Q: What does DFT (PBE) give for a (100) slab of AgAl$_6$ in No. 12 (4.3 Å thick layer)?
A: The D(E) averaged from about 0.2 eV below to about 0.2 eV above E$_F$ is 0.519 states/eV per atom.

Q: What does RPBE give for a (11$\bar{2}$0) slab of Mg$_2$SSe in No. 166 (7.5 Å thick layer)?
A: The surface energy is 0.66 J/m2.

Q: What does MS2 give for MnNiO6Ti2 in R3 (remark: not the ground state)?
A: The maximum local spin moment is 4.350 μ_B.

Q: What does vdW-DF-cx give for a neutral Sn vacancy (site 2 of 2) in SnGe3 in P3m1 (32-atom cell) (remark: doubtful)?
A: The D(E) averaged from about 0.4 eV below to about 0.4 eV above E$_F$ is 0.233 states/eV per atom.

Task: estimate the revPBE result for a (110) slab of CaF2-type NiSi$_2$ (11.5 Å thick layer).
Answer: calculated band-gap energy 0.00 eV

Q: What does PBE+D3(BJ) give for 1T-HfS$_2$?
A: The V/N is 21.5 Å³ per atom.

Q: What does PBE+D3(BJ) give for a vanadium-for-Mo substitution (site 2 of 2) in W$_2$Mo$_2$SSe$_7$ in No. 8 (25% V substitution)?
A: The a-axis lattice constant is 25.78 Å, the unit-cell parameter b is 3.266 Å, the c is 5.654 Å, the average of the 6 shortest interatomic distances from the doping site is 2.474 Å and the relative change in volume per atom is -0.694 %.

Task: estimate the DFT-LDA result for CoMgO6Ti2 in R3 (remark: doubtful: it includes the strain energy of another functional's geometry).
Answer: ΔE$_{mix}$ vs. R$\bar{3}$ CoTiO$_3$ and R$\bar{3}$ MgTiO$_3$ 18.20 meV/atom

Q: What does r2SCAN meta-GGA give for In$_5$P$_2$Sb$_3$ in No. 44?
A: The ΔE$_f$ is -0.26 eV/atom.

Task: estimate the r2SCAN meta-GGA result for Ca2N in R-3m.
Answer: ΔE$_f$ -0.91 eV/atom

Q: What does r2SCAN meta-GGA give for Cu7AuAg4Sn4 in P-43m?
A: The V/N is 16.1 Å³ per atom.

Q: What does DFT (PBE) give for the (110) surface of L10 FePt in P4/mmm (9.5 Å film) (remark: doubtful: it includes the strain energy of another functional's geometry)?
A: The surface energy is 2.12 J/m2.

Task: estimate the revPBE+D3(BJ) result for a (100) slab of SrAg$_2$As$_2$ in No. 129 (4.4 Å thick layer).
Answer: surface energy 1.15 J/m2

Q: What does DFT (PBEsol) give for the (100) surface of In2PAs in Pmn21 (6.4 Å film)?
A: The ionization energy is 5.04 eV.

Task: estimate the r2SCAN meta-GGA result for a (100) slab of HfNiSi$_2$ in No. 31 (5.7 Å thick layer).
Answer: E$_{vac}$ − E$_F$ 4.27 eV

Q: What does DFT (PBEsol) give for the (100) surface of Mg5ZnO6 in C2/m (6.3 Å film)?
A: The conduction band minimum below the vacuum level is 2.05 eV.

Q: What does DFT (PBEsol) give for ScInAl2N4 in Pm?
A: The density ρ is 4.510 g/cc, the average nearest-neighbor distance is 1.944 Å, the a-axis lattice constant is 5.137 Å, the unit-cell parameter b is 3.292 Å, the c is 5.874 Å and the lattice angle β of the conventional cell is 90.20 °.

Task: estimate the DFT (PBE) result for a (11$\bar{2}$0) slab of HfTiH$_4$ in No. 166 (6.6 Å thick layer).
Answer: D(E) averaged from about 0.2 eV below to about 0.2 eV above E$_F$ 0.544 states/eV per atom

Task: estimate the HSE06@PBE result for a (11$\bar{2}$0) slab of AlYO$_3$ in No. 156 (6.6 Å thick layer).
Answer: calculated band-gap energy 5.16 eV

In experiments on bulk Ni3Se4 (C2/m), the band gap is 0 eV (metallic, no gap).
Q: What does BLYP give for a (001) slab of monoclinic Ni$_3$Se$_4$ (15.8 Å thick layer)?
A: The calculated band-gap energy is 0.00 eV.

Q: What does PET-OMat-S (machine-learned potential) give for InAl2As2Sb in P3m1?
A: The K$_0$ is 52 GPa.

Q: What does DFT (PBEsol) give for FeScInS$_4$ in No. 74?
A: The net magnetic moment μ is 0.57 μ_B/atom.

Q: What does DFT-LDA give for an isolated sheet of MoSeTe in No. 164 (4 monolayers)?
A: The calculated band-gap energy is 0.37 eV.

In the lab, CaO (Fm-3m) shows a mean surface energy of 1.31 J/m² (heat of solution).
Q: What does PBE+D4 give for the (001) surface of rock-salt CaO in Fm-3m (14.2 Å film) (remark: doubtful: it includes the strain energy of another functional's geometry)?
A: The surface energy is 0.76 J/m2.